MACE-MPA-0 (machine-learned potential) gives Zr2PdAu3 (P4mm) a ΔH_f of -0.67 eV/atom. HSE06 predicts that HfNbGaC (P-6m2) has a cell volume per atom of 15.2 Å³/atom. r2SCAN+SOC predicts that LaRhAl4Si2 (P4/mmm) has a ΔH_f of -0.68 eV/atom. DD-r2SCANH gives cyclooctasulfur oxide (Pca21) (pressure: 8 GPa) a calculated E_g of 2.76 eV. OFR2 predicts that LiCuVF6 (P312) has a DOS near E_F (about ±0.2 eV) of 0.386 states/eV per atom, a spin polarization ratio near the Fermi energy of 100 % and a maximum local spin moment of 1.499 μ_B. PBEsol predicts that Cd7BeS6Se2 (P3m1) has a cell volume per atom of 24.1 Å³/atom. OFR2 predicts that HfW3C2N2 (R-3m) has a DOS near E_F (about ±0.2 eV) of 0.573 states/eV per atom. LDA gives NiAgCu2 (P2/m) ((100)-plane biaxial strain: +1%) a DOS near E_F (about ±0.2 eV) of 0.501 states/eV per atom, a mean carrier speed at the Fermi energy of 5.210 10⁵ m/s, a ΔE vs. the undeformed cell of 2.445 meV atom⁻¹ and an average of the two in-plane principal stresses (tension taken as positive) of 3.253 GPa. PBEsol+DMFT predicts that α-MnMoO4-type chromium(III) vanadate (C2/m) has a calculated E_g of 2.15 eV. In the lab, CrVO4 (Cmcm) shows an optical gap of 2.62 eV (from a Tauc plot for direct transitions, at room temperature, by optical absorption, on a pressed polycrystalline pellet). r²SCAN gives W5MoN6 (P3m1) ((0001) biaxial strain, ε_∥ = +2%, ε_⊥ = 0) a mean nearest-neighbour distance of 2.003 Å, a minimum first-shell distance around N of 1.982 Å and a maximum distance from N to its first-shell neighbors of 2.094 Å. r²SCAN predicts that Cu9In4 (P-43m) (remark: without LO-TO splitting) has a highest optical phonon frequency at Γ of 229 cm⁻¹. PBEsol predicts that CoTe (I4/m) has a cell volume per atom of 18.6 Å³/atom. SevenNet-l3i5 (machine-learned potential) predicts that CuCo5 (C2/m) has a ΔH_f of 0.06 eV/atom. PBEsol gives HfVMo2N2 (Amm2) a lowest zone-center optical phonon frequency (negative if imaginary) of -61.79 cm⁻¹. PBEsol gives CuAu3Ag2In4Sn2 (Amm2) a ΔH_f of -0.10 eV/atom. PBEsol predicts that TiSb3P (Pm) (uniaxial strain ε = +3% along [010]) has a calculated E_g of 0.00 eV.